Calculated properties

Sr3IrO6 (P21/c) by HSE → theoretical least direct gap 2.09 eV, theoretical band gap with spin-orbit coupling 1.84 eV
monoclinic Tl2Te3 (dithallium tritelluride) (C2/c, #15) by HSE → theoretical least direct gap 1.20 eV, theoretical band gap with spin-orbit coupling 0.86 eV, density 7.59 g/cm³, energy above competing phases -16 meV/atom [measured: band gap 0.68 eV, band gap 0.7 eV; Tl2Te3 (monoclinic, Cc): density 7.988 g/cm³ (X-ray density, X-ray diffraction)]
monoclinic Ag3SnAs7 (P21/m, #11) by HSE → theoretical least direct gap 0.67 eV
triclinic Sc3MoN4 (P-1, #2) by r²SCANh → theoretical least direct gap 0.54 eV, density 5.49 g/cm³, energy above competing phases -16 meV/atom
rhombohedral SrBi2Te4 (R-3m, #166) by HSE → theoretical least direct gap 1.27 eV
trigonal K3DyV2O8 (P-3m1, #164) by HSE (remark: 4f levels left out) → theoretical least direct gap 5.10 eV
triclinic Ba5Ti2N6 (P-1, #2) by HSE06+D3 → theoretical least direct gap 2.57 eV, density 5.84 g/cm³, energy above competing phases -42 meV/atom
rhombohedral Pb4SnTeS4 (R3m, #160) by HSE06+D3 → theoretical least direct gap 0.50 eV, density 7.61 g/cm³, energy above competing phases 30 meV/atom
Cs2V5O13 (I4mm) by HSE → theoretical least direct gap 2.48 eV
orthorhombic BaLaCuS3 (Pnma, #62) by HSE → theoretical least direct gap 1.97 eV, density 5.08 g/cm³, energy above competing phases -47 meV/atom
AgIn2AsSe2 (I-4m2) by HSE → theoretical least direct gap 0.54 eV, theoretical band gap with spin-orbit coupling 0.45 eV
rhombohedral Sc3VO6 (R-3, #148) by HSE → theoretical least direct gap 2.94 eV
HgTeSe2 (C2/m) by HSE06+D3 → theoretical least direct gap 1.07 eV, density 7.79 g/cm³, energy above competing phases 16 meV/atom
BiAl2S4 (P4/nnc) by HSE06+D3 → theoretical least direct gap 3.42 eV, density 4.10 g/cm³, energy above competing phases 24 meV/atom
M-LiTa3O8 by HSE → theoretical least direct gap 5.11 eV, theoretical band gap with spin-orbit coupling 4.98 eV, density 8.16 g/cm³, energy above competing phases -5 meV/atom
orthorhombic Gd2Te3 (gadolinium sesquitelluride) (Pnma, #62) by HSE → theoretical least direct gap 0.54 eV